How well do first-principles methods describe HfFe2 (Fd-3m)?

Lattice constant a: experiment: 7.02 Å | calculated: PBEsol 6.883 Å
Net moment: experiment: 0.973 μB (saturation moment per atom, MgCu2 type); 1.12 μB/atom (at 4.2 K) | calculated: LDA 0.842 μB/atom; PW91 0.989 μB/atom; PBEsol+SOC 0.996 μB/atom; MS-B86bl 1.129 μB/atom; RPBE 1.049 μB/atom; r2SCAN-L 1.118 μB/atom; HISS 1.32 μB/atom; HSE06 1.309 μB/atom; PBEsol 1.01 μB/atom; r2SCAN+SOC 1.167 μB/atom; r2SCAN 1.215 μB/atom; PBE 0.997 μB/atom; WC 0.983 μB/atom; revPBE 1.115 μB/atom